{"formula": "CsLiPb₂Cl₆", "sg": "P4/mmm", "xc": "PET-OMat-S (machine-learned potential)", "remark": "without LO-TO splitting", "highest Γ-point phonon frequency [1/cm]": 249}
{"formula": "MgCd₂ZnS₄", "sg": "P3m1", "case": "+0.5% biaxial strain in the (0001) plane", "xc": "PBEsol", "static dielectric constant κ": 8.8}
{"formula": "NbMoO₄", "case": "free-standing 2D crystal", "xc": "PBEsol", "density of states within about 0.2 eV of the Fermi energy [states/eV per atom]": 0.334}
{"formula": "SnO", "case": "free-standing 2D crystal, +1% biaxial strain in its plane", "xc": "PBE", "ionization energy [eV]": 5.40}
{"formula": "tetragonal BaTiO3", "sg": "P4mm", "xc": "rigid-ion Morse (force field)", "remark": "doubtful", "ΔE relative to C2221 [meV per atom]": -29.95}
{"formula": "wurtzite SiGe", "sg": "P63mc", "case": "-1.2% uniaxial strain along [0001]", "xc": "PBE", "average transverse strain [%]": 0.159}
{"formula": "GaAlO₃", "sg": "R3m", "experiment": "GaAlO3 (alloy, R-3c): band gap 6.45 eV (film, XPS energy-loss onset)", "xc": "GW (G₀W₀@PBEsol)", "theoretical energy band gap [eV]": 3.89}
{"formula": "ordered WS₁.₂₅Se₀.₇₅", "sg": "P3m1", "case": "-3% biaxial strain in the (0001) plane, other dimensions held", "xc": "MACE-MPA-0+D3(BJ) (machine-learned potential)", "total energy per atom referenced to zero strain [meV per atom]": 30.28, "average in-plane stress (σ_xx + σ_yy)/2 (tensile > 0) [GPa]": -9.555}
{"formula": "TaNbS₅", "sg": "I4mm", "xc": "PBE", "density of states within about 0.2 eV of the Fermi energy [states/eV per atom]": 0.449}
{"formula": "SrPbTi2O6", "sg": "P4mm", "experiment": "Pb0.5Sr0.5TiO3 (alloy): refractive index 2.27 (film, at 532 nm)", "xc": "PBE", "lowest q = 0 optical phonon frequency ν_opt (minus sign if imaginary) [1/cm]": 68.68, "mean electronic dielectric constant ε_∞": 6.221, "isotropically averaged refractive index n(λ → ∞)": 2.494, "birefringence Δn (n_e − n_o)": -0.164}
{"formula": "ZrTi₂TaVN₅", "sg": "Imm2", "case": "-4.5% uniaxial strain along [001]", "xc": "SevenNet-0 (machine-learned potential)", "total energy per atom referenced to zero strain [meV per atom]": 14.78, "uniaxial tensile stress (negative in compression) [GPa]": -10.89}
{"formula": "SnSi9", "sg": "I-4", "xc": "PBE", "formation enthalpy [eV atom⁻¹]": 0.04}